Calculated properties

When InGa3As4 [Pmm2] is calculated with PET-OMat-S (machine-learned potential), the mean lattice thermal conductivity at 300 K is 16.19 W/(m K) and the mean lattice thermal conductivity at 300 K with a single isotope of each element is 16.30 W/(m K).
We ran PET-MAD-S 1.6 (machine-learned potential) on Ga<sub>2</sub>Te<sub>5</sub> [#87] (+2.4% biaxial strain parallel to (001)) and found that its mean lattice thermal conductivity at 300 K is 2.317 W/(m K), its lattice thermal conductivity across the c axis at 300 K is 1.968 W/(m K), its lattice thermal conductivity along the c axis at 300 K is 3.014 W/(m K) and its mean lattice thermal conductivity at 300 K with a single isotope of each element is 2.354 W/(m K).
When PbSb2O6-type CaSb2O6 [P-31m] is calculated with PET-OMat-S+D3(BJ) (machine-learned potential), the mean lattice thermal conductivity at 300 K is 11.46 W/(m K), the lattice thermal conductivity across the c axis at 300 K is 14.35 W/(m K), the lattice thermal conductivity along the c axis at 300 K is 5.679 W/(m K) and the mean lattice thermal conductivity at 300 K with a single isotope of each element is 11.58 W/(m K).
When GaBNP [#156] (-3.6% biaxial strain parallel to (0001)) is calculated with PET-OMat-S (machine-learned potential), the mean lattice thermal conductivity at 300 K is 146.1 W/(m K), the lattice thermal conductivity across the c axis at 300 K is 177.8 W/(m K), the lattice thermal conductivity along the c axis at 300 K is 82.45 W/(m K) and the mean lattice thermal conductivity at 300 K with a single isotope of each element is 157.7 W/(m K).
When 2H-ScCuO2 [P63/mmc] (at 2.5 GPa) is calculated with PET-OMat-S+D3(BJ) (machine-learned potential), the mean lattice thermal conductivity at 300 K is 20.18 W/(m K), the lattice thermal conductivity across the c axis at 300 K is 19.14 W/(m K), the lattice thermal conductivity along the c axis at 300 K is 22.28 W/(m K) and the mean lattice thermal conductivity at 300 K with a single isotope of each element is 20.64 W/(m K).
We ran PET-MAD-S 1.6+D3(BJ) (machine-learned potential) on O3-NaCoO<sub>2</sub> [#166] (-2% biaxial strain parallel to (0001)) and found that its mean lattice thermal conductivity at 300 K is 51.19 W/(m K), its lattice thermal conductivity across the c axis at 300 K is 67.43 W/(m K), its lattice thermal conductivity along the c axis at 300 K is 18.70 W/(m K) and its mean lattice thermal conductivity at 300 K with a single isotope of each element is 51.22 W/(m K). When unstrained NaCoO2 (R-3m) is measured, the thermal conductivity is 37 W/(m K) (in the basal plane, 300 K).
We ran PET-OMAD-S (machine-learned potential) on KMgAs [P4/nmm] and found that its mean lattice thermal conductivity at 300 K is 3.095 W/(m K), its lattice thermal conductivity across the c axis at 300 K is 4.008 W/(m K), its lattice thermal conductivity along the c axis at 300 K is 1.268 W/(m K) and its mean lattice thermal conductivity at 300 K with a single isotope of each element is 3.147 W/(m K).
We ran PET-MAD-S 1.6 (machine-learned potential) on wurtzite AlP [#186] (at p = 3 GPa) and found that its mean lattice thermal conductivity at 300 K is 124.0 W/(m K), its lattice thermal conductivity across the c axis at 300 K is 125.6 W/(m K), its lattice thermal conductivity along the c axis at 300 K is 120.8 W/(m K) and its mean lattice thermal conductivity at 300 K with a single isotope of each element is 124.0 W/(m K). Measurements on AlP (F-43m) at ambient pressure find a thermal conductivity of 0.9 W/(cm K) (300 K). Measurements on AlP (zincblende, F-43m) at ambient pressure find a thermal conductivity of 90 W/(m K) (298 K).